compound & symmetry & case & theory & remark & result & experiment \\
\hline
MgPd$_{6}$Ga & P4/mmm, #123 & - & r²SCAN & - & density of states within about 0.2 eV of the Fermi level 0.934 states/eV per atom & - \\
AlB2-type manganese diboride & - & - & HSE12s & not the ground state & density of states within about 0.2 eV of the Fermi level 0.274 states/eV per atom; spin polarisation near the Fermi level 32.17 %; largest spin moment on one atom 3.953 μB & ordered moment 2.6 μB (powder, for Mn, neutron diffraction) \\
Mo$_{3}$Pt$_{2}$ & P6$_{3}$/mmc, #194 & - & WC & - & density of states within about 0.2 eV of the Fermi level 1.289 states/eV per atom & - \\
CoPd$_{4}$NiSn$_{2}$ & Amm2, #38 & in the unit cell of AuPd$_{4}$NiSn$_{2}$ & r²SCAN & - & density of states within about 0.2 eV of the Fermi level 0.485 states/eV per atom; spin polarisation near the Fermi level -9.27 %; largest spin moment on one atom 1.909 μB & - \\
palladium disulfide (PdS$_{2}$) & Pnnm, #58 & - & HSE06 & - & density of states within about 0.2 eV of the Fermi level 0.368 states/eV per atom & - \\
dipalladium silicide (Pd$_{2}$Si) & P$\bar{6}$2m, #189 & -1% equibiaxial strain in (11$\bar{2}$0) & LDA & - & density of states within about 0.2 eV of the Fermi level 0.206 states/eV per atom & - \\
TiSnPtSe6 & P3m1 & +2% uniaxial strain along [1-100] & rev-vdW-DF2 & - & density of states within about 0.2 eV of the Fermi level 0.270 states/eV per atom; energy relative to the unstrained cell 2.779 meV/atom; uniaxial stress, positive in tension 1.924 GPa & - \\
FeCo$_{2}$Sn & P4/mmm, #123 & -0.8% equibiaxial strain in (001) & PBEsol+SOC & - & density of states within about 0.2 eV of the Fermi level 0.942 states/eV per atom; largest spin moment on one atom 2.749 μB; largest orbital moment on one atom, in size 0.075 μB & - \\
GeSi$_{6}$C & Amm2, #38 & +0.75% axial strain in the [001] direction & optB86b-vdW & - & density of states within about 0.2 eV of the Fermi level 0.088 states/eV per atom & - \\
TiNi5 & C2/m & - & r²SCAN-L & - & density of states within about 0.2 eV of the Fermi level 1.042 states/eV per atom & - \\
CoPt$_{2}$In$_{3}$ & P$\bar{3}$m1, #164 & - & rVV10 & - & density of states within about 0.2 eV of the Fermi level 0.556 states/eV per atom; spin polarisation near the Fermi level -34.64 %; largest spin moment on one atom 1.351 μB; magnetocrystalline anisotropy (positive for an easy axis) -0.018 meV/atom; magnetocrystalline anisotropy per volume (positive for an easy axis) -0.159 MJ/m³; orbital moment of the most magnetic element 0.080 μB & - \\
Zn2PtSn & Cmc21 & - & PBEsol & - & density of states within about 0.2 eV of the Fermi level 0.319 states/eV per atom & - \\